DFT results

| Compound | Space group | Case | Functional | Remark | Result | measured |
|---|---|---|---|---|---|---|
| AlB3N4 | Pm, no. 6 | - | rev-vdW-DF2 | - | lattice constant a 4.472 Å; b 2.631 Å; c lattice constant 5.221 Å; calculated density 3.147 g/cm^3; mean NN distance 1.543 Å; ∠(a, c) of the conventional cell 97.41 ° | - |
| MnFePd3Co3 | P2/m, no. 10 | under biaxial strain of +3% in the (010) plane | PET-OMat-S (machine-learned potential) | - | mean atomic volume 13.4 Å³ per atom | - |
| LaRhGe3 | I4mm, no. 107 | under biaxial strain of +2.4% in the (110) plane | DFT (PBEsol) | - | electronic density of states near the Fermi level (within about 0.2 eV) 0.316 states/eV per atom; strain energy 12.57 meV per atom; direction-averaged in-plane stress σip (positive for tension) 4.208 GPa | - |
| In4N3As | Pmm2, no. 25 | - | r2SCAN+D3(BJ) | - | computed energy gap 0.00 eV | - |
| CrO3 | Ama2 | -0.75% uniaxial strain along [001] | PBE+D3(BJ) | - | strain energy 0.139 meV per atom; uniaxial stress (tension positive) -0.155 GPa | - |
| TaNbN2 | P-6m2, no. 187 | - | PET-OMAD-S (machine-learned potential) | - | mean atomic volume 10.4 Å³ per atom | - |
| yttrium oxytelluride (Y2O2Te) | I4/mmm, no. 139 | under biaxial strain of +2% in the (001) plane | DFT (PBE) | - | effective mass of electrons 1.71 m_0 | - |
| lanthanum lutetium oxide (LaLuO3) | P3m1, no. 156 | under biaxial strain of -1.6% in the (0001) plane | MACE-MPA-0 (machine-learned potential) | - | mean atomic volume 14.4 Å³ per atom | - |
| InGaN2 | P-4m2, no. 115 | +1.5% [001] uniaxial strain | DFT (PBEsol) | - | computed energy gap 0.25 eV | In0.5Ga0.5N (alloy, wurtzite, P63mc): band gap 1.75 eV (film, 295 K, optical absorption) |
| PdPtSe2S2 | - | atomically thin sheet, +0.75% uniaxial strain along the shortest lattice vector | DFT (PBEsol) | - | strain energy 0.412 meV per atom; uniaxial stress (tension positive) 0.389 N/m | - |
| PtNi3Al4 | R3, no. 146 | - | DFT (PBEsol) | doubtful | electronic density of states near the Fermi level (within about 0.2 eV) 0.257 states/eV per atom | - |
| Co4GeSi3 | Pm | - | DFT (PBE) | - | degree of spin polarisation around EF -22.70 %; maximum site-projected spin moment 0.339 μB | - |
| Pb2SSe | P-4m2, no. 115 | - | LAK | - | hole effective mass (harmonic mean over directions) 0.628 m_0 | - |
| A15 Nb3Pt | Pm-3n, no. 223 | - | PET-OMAD-S (machine-learned potential) | - | E_form -0.43 eV atom⁻¹ | - |
| 2H-AgGaO2 | P63/mmc | - | DFT-LDA | - | computed energy gap 0.46 eV | AgGaO2 (α, delafossite, R-3m): band gap 2.38 eV |
| Ba2Na2CS | P-6m2, no. 187 | - | PET-MAD-S 1.6 (machine-learned potential) | without LO-TO splitting | top zone-centre optical mode 286 cm⁻¹ | - |
| TiS3 | P21/m | - | GW (G₀W₀@PBE) | doubtful: the step to a band edge, which was taken from another method's bands, may not hold here | computed direct band gap 0.955 eV | band gap 0.9 eV (77 K, photocurrent spectroscopy) |
| Bi2BAlO6 | P4/mmm, no. 123 | - | DFT (PBE) | - | calculated density 9.000 g/cm^3; mean NN distance 1.914 Å; lattice constant a 3.824 Å; c lattice constant 6.962 Å; mean bond length between the B site and its 6 nearest neighbours 1.781 Å | - |
| SrW6O18 | P6/mmm, no. 191 | - | DFT (PBEsol) | - | electronic density of states near the Fermi level (within about 0.4 eV) 0.173 states/eV per atom | - |
| SnSi2O6 | C222 | on the lattice of GeSi2O6 | HSEsol | - | computed direct band gap 5.045 eV | - |
| CsNiFeAs2 | I-4m2, no. 119 | - | DFT (PBEsol) | doubtful: it includes the strain energy of another functional's geometry | E_form -0.37 eV atom⁻¹ | - |
| CaAgIn10 | P6/mmm, no. 191 | - | PET-OMAD-S (machine-learned potential) | - | lowest optical-branch frequency at the BZ center (negative for an imaginary mode) -67.35 cm⁻¹ | - |
| BiAlS3 | R3c, no. 161 | - | PET-OMAD-S (machine-learned potential) | - | E_form -0.69 eV atom⁻¹ | - |
| Ga8Te3Se3S2 | Pm, no. 6 | - | PBE+D3 | - | effective mass of electrons 0.15 m_0 | - |
| Ga3Al2Sb3Bi2 | R3m, no. 160 | - | r2SCAN meta-GGA | - | computed energy gap 0.15 eV | - |
| cubic trivanadium silicide | - | under 4 GPa pressure | DFT-LDA | - | mean atomic volume 12.1 Å³ per atom | V3Si (Pm-3n) at ambient pressure: volume 13.15 Å³/atom (diffraction) |
| 4H-silicon | - | - | DFT-LDA | - | mean atomic volume 19.5 Å³ per atom | Si (Fd-3m): volume 20.02 Å³/atom (diffraction) |
| cubic perovskite barium tin oxide | - | +0.75% [110] uniaxial strain | DFT (PBEsol) | - | mean atomic volume 14.1 Å³ per atom | unstrained BaSnO3 (Pm-3m): volume 13.87 Å³/atom (diffraction) |
| In2PSb | P-4m2, no. 115 | - | DFT-LDA | - | mean atomic volume 29.1 Å³ per atom | - |
| Zr2CuZnSi4 | P-4m2, no. 115 | - | DFT (PBEsol) | - | E_form -0.60 eV atom⁻¹ | - |
| cubic indium(III) phosphide | F-43m, no. 216 | - | PBEsol+D3(BJ) | - | mean atomic volume 24.6 Å³ per atom | volume 25.41 Å³/atom (diffraction) |
| chalcopyrite-type CuPN2 | - | - | r2SCAN+rVV10 | - | computed energy gap 2.12 eV | - |